Calculated properties

Compound; Symmetry; Case; Theory; Remark; Result; lab value
Cu3 Sb1 Te4; P-43m, no. 215; -; DFT-LDA; -; enthalpy of formation 0.0 eV atom⁻¹; -
Ba2ScFeO6; P4/mmm; spins parallel; GGA-PBEsol; -; average volume per atom 13 Å^3/atom; -
C; C2/m, no. 12; -0.5% uniaxial strain along [100]; MACE-MPA-0 (machine-learned potential); -; average volume per atom 6 Å^3/atom; unstrained C (Fd-3m): volume = 5.67 Å³/atom (323 K, diffraction)
TlSe-type InGaSe2; I4/mcm; +0.8% uniaxial strain along [110]; HISS; -; average volume per atom 26 Å^3/atom; -
1T-SnSe2; P-3m1; +1.5% biaxial strain in the (10-10) plane; N12-SX; -; "computed direct gap Eg,dir 1.903 eV; hole effective mass mh* harmonically averaged over directions 0.438 m_e"; unstrained SnSe2 (P-3m1): smallest direct gap = 1.62 eV (optical measurement)
As3 La4 P1 Pd2 Pt2; C2, no. 5; -2% biaxial strain in the (001) plane; r²SCAN; -; "longest As bond length in the first coordination shell 2.500 Å; lattice strain Δd/d0 of the (001) planes 1.525 %"; -
PbCdZn2Se4 (lead cadmium zinc selenide); P3m1, no. 156; -; HSE; -; computed bandgap energy 1.7 eV; -
LiLaS2 (lithium lanthanum sulfide); R-3m, no. 166; -; GGA-PBEsol; -; "hole effective mass mh* harmonically averaged over directions 1.059 m_e; Hill shear modulus 22.43 GPa; isotropic Young's modulus in the Voigt–Reuss–Hill (VRH) scheme 57.69 GPa; elastic stiffness c11 95.59 GPa; elastic stiffness c12 36.03 GPa"; -
Ti-Co-Cu compound Ti3Co2Cu3; P-62m, no. 189; -; EAM (force field); -; bulk modulus B 100 GPa; -
C10H8Br2F2N2Pd; P-1; -; HISS+SOC; doubtful; effective mass of electrons 1.83 m_e; -
Ba2GaTe4 (barium gallium telluride); P21/m, no. 11; -; GGA-PBEsol; -; average volume per atom 35 Å^3/atom; -
Ta3SnC (tantalum tin carbide); Cmcm, no. 63; -; GGA-PBEsol; without LO-TO splitting; ω_max(Γ) 678 cm^-1; -
F7 Pb1 Sb1; P-1, no. 2; at 4 GPa; HSE; -; computed bandgap energy 5.3 eV; -
YCuHf2N4 (yttrium copper hafnium nitride); Cmcm, no. 63; -; PET-OMat-S (machine-learned potential); -; average volume per atom 12 Å^3/atom; -
Ir-Rh-Zn-Al compound IrRhZnAl; P4222, no. 93; -; HSE; doubtful; electronic density of states near the Fermi level (within about 0.4 eV) 0.224 states/eV per atom; -
Au-Zn compound Au4Zn; I4/mmm, no. 139; -; MACE-MPA-0 (machine-learned potential); -; "Hill shear modulus 15.73 GPa; isotropic Young's modulus in the Voigt–Reuss–Hill (VRH) scheme 45.28 GPa; elastic stiffness c11 137.4 GPa; elastic stiffness c12 111.5 GPa; elastic stiffness c13 122.5 GPa; elastic stiffness c33 135.7 GPa"; -